A15 Nb3Au by HSE06+D3 -> E_f -0.1 eV atom⁻¹
MgAgAs-type ErPdSb by r2SCAN+D4 -> a-axis lattice constant 6.499 Å; vs measured: a = 6.472 Å (single crystal, single-crystal X-ray diffraction)
cubic Ag3PO4 by r2SCAN meta-GGA -> a-axis lattice constant 6.019 Å; vs measured: a = 6.01 Å (H2_1, diffraction)
hexagonal BaMnO3 (P6_3mc, hexagonal) by DFT (PBEsol) -> atomic volume 13 A^3/atom; vs measured: BaMnO3 (P63/mmc): volume 13.54 Å³/atom (diffraction)